DFT results

CdZnAgPd (F-43m) was studied in HSE06, where its lowest q = 0 optical phonon frequency ν_opt (minus sign if imaginary) equals 101.7 cm-1.
Within BEEF-vdW, In3AuAs2S2 (P-4m2) is found to have a cell volume per atom of 27.8 Å^3/atom.
Within SevenNet-l3i5 (machine-learned potential), Sn2NiCo6Si2 (P3m1) is found to have a cell volume per atom of 13.0 Å^3/atom.
Within vdW-DF-cx, Ge6SSe4Te (Cm) (remark: doubtful: the gap is so narrow that the bands may be inverted) is found to have an electron band mass of 0.26 m_e.
Within HSE06, SrN6 (P2_1/m) (ε_[100] = +1.5%, uniaxial) is found to have a theoretical band gap of 5.19 eV.
Cd2SSe (Cccm) was studied in MS0 (remark: doubtful: the gap is so narrow that the bands may be crossed or inverted), where its theoretical band gap equals 0.10 eV.
Within vdW-DF2, Al5In3As3Sb5 (R3m) is found to have a cell volume per atom of 32.2 Å^3/atom.
Within MACE-MPA-0 (machine-learned potential), Sc3PO2 (C2/c) (remark: without LO-TO splitting) is found to have a highest Γ-point phonon frequency of 420 cm-1.
Within HSE06, ZrAl3-type InPd3 (ε_[001] = +1.5%, uniaxial) is found to have a theoretical band gap of 0.00 eV.
TiZr2HfO8 (C222) (+3% biaxial strain parallel to (010), zero out-of-plane strain) was studied in evGW@r²SCAN, where its theoretical direct band gap equals 5.562 eV.
Re4Cr3 (I4/mmm) (shear strain of +1.5% between the [100] and [001] directions) was studied in MGGAC, where its N(E) within ~0.2 eV of EF equals 0.911 states/eV per atom.
Within PBEsol+D3, AgRbC2 (P4_2/mmc) is found to have a hole eff. mass (directional harmonic avg.) of 2.166 m_e.
Within AM05, Mn2SiGe (P2_1) (biaxially strained by +1.6% in the (001) plane) is found to have a net magnetization of 0.52 μB/atom. When unstrained MnSi0.5Ge0.5 (alloy, B20 cubic chiral, P213) is measured, the saturation moment per atom is 0.5 μB (high-field magnetization).
Within r2SCAN, GaIn4B2P7 (Imm2) is found to have a unit-cell parameter a of 3.814 angstrom, a lattice parameter b of 27.26 angstrom, a c-axis lattice parameter of 5.455 angstrom, a ρ of 4.494 g/cm^3, a mean nearest-neighbour (NN) spacing of 2.259 angstrom and a d_min(B–first shell) of 1.977 angstrom.
PbNb3C (Cmcm) was studied in r2SCAN, where its E_form equals -0.28 eV per atom.
2H-AlAgO2 (+2.4% biaxial strain parallel to (11-20), zero out-of-plane strain) was studied in HSE06, where its E_onset (α = 10 μm⁻¹) equals 4.181 eV, its optical reflectance for 589 nm light equals 13.34 %, its RI at 589 nm equals 2.151, its k (589 nm) equals 0.000, its RI at 193 nm equals 1.577 and its k (193 nm) equals 1.256.
NpNa4O5 (I4/m) was studied in SevenNet-0 (machine-learned potential), where its E_form equals -2.25 eV per atom. In experiments on it, the formation enthalpy is -2300 kJ/mol, or -2.4 eV/atom (298.15 K, solution calorimetry).
Sn3NbS2Se6 (P2/m) (ε_[001] = -1.5%, uniaxial) was studied in rev-vdW-DF2, where its cell volume per atom equals 24.7 Å^3/atom.
C10H6O6 (C2/c) was studied in HSE06+D3(BJ), where its theoretical direct band gap equals 3.516 eV.
Within r2SCAN, TiRbPO5 (Pna2_1) (at a pressure of 2.5 GPa) is found to have a theoretical band gap of 3.59 eV. In experiments on TiRbPO5 (Pna21) at ambient pressure, the optical gap is 3.22 eV (along c, polarized transmission).
Within PBEsol+SOC, MnH2 (I4/mmm) (at a pressure of 10 GPa) (remark: not the ground state) is found to have a N(E) within ~0.4 eV of EF of 0.830 states/eV per atom and a maximum site-projected spin moment of 0.003 Bohr magnetons.
Within r2SCAN, CuSr2N2O8 (C2/m) is found to have a cell volume per atom of 12.9 Å^3/atom.
CClN (I4mm) (at a pressure of 4 GPa) was studied in HSE06+D3, where its theoretical band gap equals 6.02 eV.
MgCdHg4S6 (Cm) (+1.6% uniaxial strain along [100], other dimensions held) was studied in HSE06, where its mean nearest-neighbour (NN) spacing equals 2.529 angstrom, its d_min(S–first shell) equals 2.468 angstrom and its longest S–X distance (X = first-shell neighbor) equals 2.589 angstrom.